Computed values

At the DFT (PBEsol) level, MgSnP2O8 (C2/m) shows an atomic volume of 11.5 Å3/atom.
According to DFT-LDA, hafnium molybdenum carbide (Hf3MoC4) (Pmmm) (remark: doubtful: it includes the strain energy of another functional's geometry) has a ΔE_f of -0.73 eV atom⁻¹.
According to DFT (PBEsol), Ti4PtZn intermetallic (Cmmm) (at the lattice parameters of Hf4PtZn) has a density of states N(E) averaged over approximately E_F ± 0.2 eV of 0.981 states/eV per atom.
At the DFT (PBEsol) level, ordered CdS0.2Te0.8 (R3m) (ε = +1.6% along [1-100], all other strain components zero) (remark: without LO-TO splitting) shows a highest Γ-point phonon frequency of 262 1/cm.
According to HISS, PdNb2Se6 (C2/m) (on the lattice of PdNb2S6) has a theoretical energy band gap of 0.00 eV.
At the r²SCAN0 level, HgBeGeTe4 (I-4) shows a theoretical direct band gap of 1.976 eV.
According to HSE06 hybrid DFT, magnesium copper phosphide (MgCu4P2) (P42/mnm) (-0.8% (001) biaxial strain) has a theoretical energy band gap of 0.00 eV.
According to DFT (PBEsol), IrPtSn4 intermetallic (P4/mmm) has an elastic modulus C44 of 41.60 GPa, an isotropic Poisson ratio (VRH) of 0.351, a polycrystalline P-wave velocity of 3.972 km/s, a transverse wave speed c_T in a polycrystalline solid of 1.902 km/s and a θ_D^el of 228.2 K.
At the r²SCAN+SOC level, Ta4AlW5 intermetallic (P4/mmm) shows a ΔE_f of -0.04 eV atom⁻¹.
According to mTASK, vacancy-ordered double perovskite ZrCs2Br6 (remark: doubtful) has a harmonic mean of the directional hole effective masses of 1.452 m_0.
According to DFT-LDA, MnCu4In (F-43m) (+1% uniaxial strain along [110]) has a net spin moment of 0.66 μ_B/atom.
At the HSE06 hybrid DFT level, scandium aluminum nitride (Sc2AlN3) (P-3m1) (-1% (0001) biaxial strain) shows a theoretical direct band gap of 2.987 eV.
According to LAK, marcasite-type OsAs2 has a ΔE_f of -0.24 eV atom⁻¹.
At the HSE06 hybrid DFT level, IrCo3Al4 intermetallic (P4/mmm) shows a density of states N(E) averaged over approximately E_F ± 0.2 eV of 0.233 states/eV per atom, a G_H of 147.5 GPa, an E_Hill of 360.6 GPa, an elastic modulus C11 of 391.8 GPa, an elastic modulus C12 of 134.1 GPa and an elastic modulus C13 of 122.4 GPa.
According to Stillinger-Weber (force field), wurtzite CdS (P63mc) ((11-20) in-plane biaxial strain of +1.5%, no out-of-plane cell relaxation) has an E_strain of 5.141 meV per atom and a mean in-plane stress (negative in compression) of 2.156 GPa.
According to rVV10, Mn3LiS4F2 (P-3m1) (uniaxial strain ε = +1% along [11-20]) has an atomic volume of 16.1 Å3/atom.
According to HSE06 hybrid DFT, Sn3Ge2S10 (P-3m1) (-0.8% biaxial strain in the (0001) plane) has a theoretical energy band gap of 1.49 eV.
At the PET-OMat-S+D3(BJ) (machine-learned potential) level, TePBr (P3m1) shows a bulk modulus of 32 GPa.
At the HSE06 hybrid DFT level, gamma-Ge3N4 (uniaxial strain ε = -2% along [001]) shows a ρ_calc of 6.673 g/cm³, a mean nearest-neighbor separation of 1.904 angstrom, a minimum first-shell distance around Ge of 1.882 angstrom, a distance from germanium to the furthest atom in its first coordination sphere of 1.991 angstrom and a mean transverse normal strain of 0.624 %. When unstrained Ge3N4 (γ, spinel, Fd-3m) is measured, the density is 6.57 g/cm³.
At the DFT (PBEsol) level, WNbMo3 (R3m) shows a ΔE_f of -0.08 eV atom⁻¹.
According to DFT (PBEsol), α-B (-2.4% (0001) biaxial strain) has an atomic volume of 6.8 Å3/atom. As measured, unstrained B (R-3m) has a volume of 7.32 Å³/atom (diffraction).
At the PET-OMAD-S (machine-learned potential) level, ordered RuAl0.25Ga0.75 (Im-3m) shows an atomic volume of 13.3 Å3/atom.
At the r²SCAN+SOC level, ordered Ta1.5Nb1.5Ru (I4mm) shows a density of states N(E) averaged over approximately E_F ± 0.4 eV of 0.573 states/eV per atom and an alloy formation enthalpy from the P4/mmm parent compounds Ta3Ru and Nb3Ru of 12.13 meV per atom.
At the SevenNet-0 (machine-learned potential) level, Tl4H3F (I4/mmm) (remark: doubtful: it relaxed to a cell whose proportions differ from the given one's by over 8%) shows an atomic volume of 19.7 Å3/atom.